Simulation summary

lanthanum titanium germanide (LaTiGe) (P4/nmm, tetragonal) (keeping the YTiGe lattice) was studied in r²SCAN, where its N(E) within ~0.2 eV of E<sub>F</sub> equals 1.047 states/eV per atom. intermetallic Re<sub>2</sub>Cr (P-3m1, trigonal) (-1.2% (10-10) biaxial strain) was studied in r²SCAN, where its N(E) within ~0.2 eV of E<sub>F</sub> equals 0.997 states/eV per atom. L12 LuAl<sub>3</sub> (Pm-3m, cubic) was studied in MS2, where its N(E) within ~0.2 eV of E<sub>F</sub> equals 0.311 states/eV per atom. BaSrTi2S6 (P-6m2) was studied in RPBE (remark: doubtful), where its N(E) within ~0.2 eV of E<sub>F</sub> equals 0.206 states/eV per atom. sodium cadmium oxide (NaCdO<sub>2</sub>) (R-3m, rhombohedral) was studied in LAK, where its N(E) within ~0.2 eV of E<sub>F</sub> equals 1.347 states/eV per atom and its mean Fermi speed equals 1.149 10⁵ m/s. Within rev-vdW-DF2, GePb<sub>3</sub>C<sub>3</sub>Sn (P3m1, trigonal) is found to have a N(E) within ~0.2 eV of E<sub>F</sub> of 0.208 states/eV per atom. Within WC, NiAgAl2 (R-3m) (remark: doubtful) is found to have a N(E) within ~0.2 eV of E<sub>F</sub> of 0.355 states/eV per atom. Within LDA, palladium nickel silicide (PdNiSi) (P-62m, hexagonal) is found to have a N(E) within ~0.2 eV of E<sub>F</sub> of 0.247 states/eV per atom. Nb<sub>2</sub>CSi (R-3m, rhombohedral) was studied in PBE, where its N(E) within ~0.2 eV of E<sub>F</sub> equals 0.667 states/eV per atom and its mean Fermi speed equals 4.631 10⁵ m/s. Within LDA, Pd (Fm-3m, cubic) is found to have a N(E) within ~0.2 eV of E<sub>F</sub> of 2.085 states/eV per atom, a mean Fermi speed of 3.062 10⁵ m/s, an unscreened plasma energy averaged over polarisation directions of 7.656 eV and a ⟨ρλ⟩ (orientational average) of 3.965 10⁻¹⁶ Ω m². Measurements on it find a plasma energy of 6.5 eV (crystalline, Drude range up to 0.16 eV, damping 0.16 eV, optical). Within PBEsol, Ru (Fm-3m) is found to have a N(E) within ~0.2 eV of E<sub>F</sub> of 1.049 states/eV per atom, a mean Fermi speed of 6.948 10⁵ m/s, a shear modulus (VRH average) of 208.1 GPa, a Young's modulus (Voigt–Reuss–Hill average) of 518.2 GPa, an elastic stiffness constant C<sub>11</sub> of 523.6 GPa and an elastic stiffness constant C<sub>12</sub> of 246.8 GPa. Experiment gives Ru (P63/mmc) a Young's modulus of 414 GPa (static). Experiment gives Ru (hexagonal, P63/mmc) a shear modulus of 170 GPa (293 K). Within r²SCAN, Al4AsSb3 (Cmmm) (at 6 GPa) is found to have a N(E) within ~0.2 eV of E<sub>F</sub> of 0.406 states/eV per atom. Within LDA (VWN), a 2D sheet of NaGaSSe (keeping the InGaSSe lattice) is found to have a N(E) within ~0.2 eV of E<sub>F</sub> of 1.456 states/eV per atom. Within vdW-DF-cx, PtWSe<sub>2</sub>Te<sub>2</sub> (Pm, monoclinic) is found to have a N(E) within ~0.2 eV of E<sub>F</sub> of 0.459 states/eV per atom. Within PBE, intermetallic CoAu<sub>3</sub>AgCd<sub>3</sub> (P4mm, tetragonal) (-1.6% uniaxial strain parallel to [001]) is found to have a N(E) within ~0.2 eV of E<sub>F</sub> of 0.556 states/eV per atom, a spin polarisation of the electronic states near the Fermi level of -47.99 %, a largest local magnetic moment (spin contribution) of 1.527 Bohr magnetons, a strain energy of 0.468 meV/atom and a stress along the uniaxial loading direction (positive for tension) of -0.485 GPa. CuAu-ordered Ga2AsSb (P-4m2) (on the lattice of In2AsSb) was studied in optB88-vdW, where its N(E) within ~0.2 eV of E<sub>F</sub> equals 0.502 states/eV per atom. Within PBE, Ca<sub>2</sub>Mg<sub>2</sub>HfScGe<sub>4</sub> (Amm2, orthorhombic) (+1.6% (001) biaxial strain) is found to have a N(E) within ~0.2 eV of E<sub>F</sub> of 0.346 states/eV per atom. Within PBEsol, Ag2NiGeO4 (Pmm2) is found to have a N(E) within ~0.2 eV of E<sub>F</sub> of 0.299 states/eV per atom, a spin polarisation of the electronic states near the Fermi level of 22.61 % and a largest local magnetic moment (spin contribution) of 0.495 Bohr magnetons. intermetallic MnCd<sub>2</sub>Al (Fm-3m, cubic) was studied in PBE+SOC, where its N(E) within ~0.2 eV of E<sub>F</sub> equals 0.595 states/eV per atom, its mean Fermi speed equals 3.898 10⁵ m/s and its largest local magnetic moment (spin contribution) equals 3.513 Bohr magnetons. AuSn2 (I4/mmm) was studied in PBE (remark: doubtful: the k-mesh, or the interpolation on it, may be too coarse), where its N(E) within ~0.2 eV of E<sub>F</sub> equals 0.344 states/eV per atom and its mean Fermi speed equals 9.747 10⁵ m/s. TaNbCN (R3m, rhombohedral) (+1% (10-10) biaxial strain) was studied in PBEsol, where its N(E) within ~0.2 eV of E<sub>F</sub> equals 0.298 states/eV per atom, its mean Fermi speed equals 7.778 10⁵ m/s, its strain energy equals 4.050 meV/atom and its average in-plane normal stress (+ tensile, − compressive) equals 5.994 GPa. D022 TaNi<sub>3</sub> was studied in PBEsol, where its N(E) within ~0.2 eV of E<sub>F</sub> equals 0.370 states/eV per atom, its mean Fermi speed equals 4.415 10⁵ m/s, its unscreened plasma energy averaged over polarisation directions equals 4.296 eV, its ħω_p,ab equals 4.529 eV, its ω<sub>p</sub> ∥ c equals 3.789 eV and its ⟨ρλ⟩ (orientational average) equals 13.21 10⁻¹⁶ Ω m². Fe3Ge (Pm-3m) was studied in PBEsol, where its N(E) within ~0.2 eV of E<sub>F</sub> equals 0.755 states/eV per atom, its mean Fermi speed equals 2.401 10⁵ m/s, its largest local magnetic moment (spin contribution) equals 2.107 Bohr magnetons, its unscreened plasma energy averaged over polarisation directions equals 3.612 eV and its ⟨ρλ⟩ (orientational average) equals 11.09 10⁻¹⁶ Ω m². In experiments on it, the ordered moment is 2.2 μB (for Fe, magnetization and Mossbauer spectroscopy). lead niobium zirconium oxide (Pb<sub>2</sub>NbZrO<sub>6</sub>) (P4/mmm, tetragonal) was studied in PBEsol, where its N(E) within ~0.2 eV of E<sub>F</sub> equals 0.372 states/eV per atom. Within LDA (VWN), Al2AsN (P4/mmm) (-4.5% uniaxial strain along [100], other dimensions held) is found to have a N(E) within ~0.2 eV of E<sub>F</sub> of 0.132 states/eV per atom. ZrTiSe4 (P2/m) (+1% biaxial strain in the (100) plane, other dimensions held) was studied in PBE+D3(BJ) (remark: doubtful), where its N(E) within ~0.2 eV of E<sub>F</sub> equals 0.200 states/eV per atom. intermetallic BaGa<sub>2</sub>Al<sub>2</sub> (C2/m, monoclinic) was studied in rVV10 (remark: doubtful), where its N(E) within ~0.2 eV of E<sub>F</sub> equals 0.276 states/eV per atom. Within PBE, γ-TiAl (+1% uniaxial strain parallel to [100]) is found to have a N(E) within ~0.2 eV of E<sub>F</sub> of 0.908 states/eV per atom, a mean Fermi speed of 3.685 10⁵ m/s, a strain energy of 0.905 meV/atom and a stress along the uniaxial loading direction (positive for tension) of 1.542 GPa. CaMnFeP2 (I-4m2) (+2% biaxial strain in the (001) plane, other dimensions held) was studied in PBE, where its N(E) within ~0.2 eV of E<sub>F</sub> equals 0.821 states/eV per atom, its strain energy equals 10.87 meV/atom and its average in-plane normal stress (+ tensile, − compressive) equals 5.848 GPa. Ta2TiC3 (P-3m1) was studied in optB88-vdW, where its N(E) within ~0.2 eV of E<sub>F</sub> equals 0.312 states/eV per atom. TiSi (Cmmm) (at 2.5 GPa) was studied in r²SCAN, where its N(E) within ~0.2 eV of E<sub>F</sub> equals 0.501 states/eV per atom. Within r²SCAN, lead zirconium ruthenium oxide (Pb<sub>2</sub>ZrRuO<sub>6</sub>) (P4/mmm, tetragonal) is found to have a N(E) within ~0.2 eV of E<sub>F</sub> of 0.231 states/eV per atom, a spin polarisation of the electronic states near the Fermi level of -90.99 % and a largest local magnetic moment (spin contribution) of 1.434 Bohr magnetons.